Crystal, Symmetry, System, Method, Remark, Result, lab value
BaCaH2O2At2, Cm, -, DFT-PBEsol, without LO-TO splitting, highest Γ-point phonon frequency 3624 1/cm, -
hexagonal Ti4AuC2Sb, "P-6m2, no. 187", -, DFT-PBEsol, -, intrinsic resistivity at 300 K 36 μΩ·cm, -
Sr2HfS4, Pbam, "+1% uniaxial strain along [010], other dimensions held", r²SCAN+D3(BJ), -, calculated bandgap 1.9 eV, -
MgZnSe2, R3m, -, vdW-DF3-opt1, -, electron effective mass 0.12 m₀, -
tetragonal TaPt2Al, "P4/mmm, no. 123", -, PET-OMat-S (machine-learned potential), -, enthalpy of formation -0.8 eV atom⁻¹, -
chalcopyrite zinc germanium arsenide, -, +2.4% biaxial strain in the (001) plane, DFT-HSE06, -, calculated bandgap 0.7 eV, "unstrained ZnGeAs2 (chalcopyrite, I-42d): band gap 1.15 eV (at Γ)"
trigonal MgTlAsCl6, "P312, no. 149", -, rVV10+SOC, -, enthalpy of formation -1.3 eV atom⁻¹, -
triclinic Ba4BiAs3O10, "P1, no. 1", on the lattice of Ba4BiSb3O10, DFT-PBEsol, -, lowest optical-branch frequency at the BZ center (negative for an imaginary mode) 39.59 1/cm; average ε∞ 4.486; isotropically averaged refractive index n(λ → ∞) 2.118, -
trigonal Sr3STe2, "P-3m1, no. 164", -, PET-OMAD-S (machine-learned potential), -, shear modulus (VRH average) 24.60 GPa; aggregate Young's modulus Y (VRH) 61.10 GPa; C11 67.93 GPa; C12 21.18 GPa; C13 27.76 GPa; C33 66.25 GPa, -
monoclinic Ag2ZnGeS4, "Pc, no. 7", -, DFT-PBEsol, -, Γ-point frequency of the computational cell's topmost phonon branch 376.2 1/cm, -
tetragonal Y2SiS, "P4/mmm, no. 123", on the lattice of Y2SiSe, HSEsol, -, calculated bandgap 0.0 eV, -
tetragonal BaCaW2O8, "I-4, no. 82", -, mTASK, doubtful, directionally averaged hole effective mass (harmonic mean) 2.629 m₀, -
orthorhombic InBr (indium(I) bromide), "Cmcm, no. 63", -, DFT-HSE06, -, calculated bandgap 1.8 eV, "band gap 2.13 eV (an indirect exciton gap, at 2 K, by wavelength-modulated absorption, on a single crystal)"
3R-TaS2, R3m, "+2% biaxial strain in the (0001) plane, other dimensions held", rev-vdW-DF2, -, lowest optical-branch frequency at the BZ center (negative for an imaginary mode) 215.2 1/cm, -
tetragonal HfAg2, "P4/nmm, no. 129", at 5 GPa, DFT-PBEsol, -, average DOS within approximately ±0.2 eV of the Fermi level 0.356 states/eV per atom, -
tetragonal Sc2Pt2BiSb, "P-4m2, no. 115", -, DFT-PBEsol, -, shear modulus (VRH average) 52.42 GPa; aggregate Young's modulus Y (VRH) 136.9 GPa; Γ-point frequency of the computational cell's topmost phonon branch 248.2 1/cm; alloy formation enthalpy from the F-43m parent compounds ScPtSb and ScPtBi 1.859 meV/atom; ν (Hill average) 0.306; aggregate compressional wave velocity VP 4.253 km/s, -
Ga4BP4Sb, R3m, -, DFT-HSE06, -, enthalpy of formation -0.2 eV atom⁻¹, -
monoclinic Ca2Ti2SnSiO10, "C2, no. 5", +0.75% biaxial strain in the (010) plane, rigid-ion Morse (force field), -, lowest optical-branch frequency at the BZ center (negative for an imaginary mode) -33.41 1/cm, -
monoclinic In2SiBi2, "C2/m, no. 12", -, mBEEF, doubtful: it includes the strain energy of another functional's geometry, enthalpy of formation 0.3 eV atom⁻¹, -
trigonal Zr2O, "P-3m1, no. 164", -, DFT-r2SCAN, -, lowest optical-branch frequency at the BZ center (negative for an imaginary mode) 114.4 1/cm, -
Zn8SeTe7, P3m1, "-3% biaxial strain in the (10-10) plane, other dimensions held", DFT-HSE06, -, calculated bandgap 1.6 eV, -
LiI, P-3m1, +1% uniaxial strain along [1-100], rVV10, without LO-TO splitting, highest Γ-point phonon frequency 289 1/cm, "LiI (Fm-3m): highest zone-centre phonon 144 cm⁻¹ (film, far-infrared transmission)"
cubic MgY3O, "Pm-3m, no. 221", -, DFT-PBEsol, -, average DOS within approximately ±0.2 eV of the Fermi level 0.627 states/eV per atom; shear modulus (VRH average) 50.31 GPa; aggregate Young's modulus Y (VRH) 122.8 GPa; C11 133.5 GPa; C12 43.17 GPa; C44 54.06 GPa, -
epsilon-Cu3Sn, Pmmn, +1.6% biaxial strain in the (001) plane, DFT-PBEsol, -, average DOS within approximately ±0.2 eV of the Fermi level 0.262 states/eV per atom; strain energy per atom 3.278 meV/atom; half-trace of the in-plane stress tensor (compression negative) 2.242 GPa, -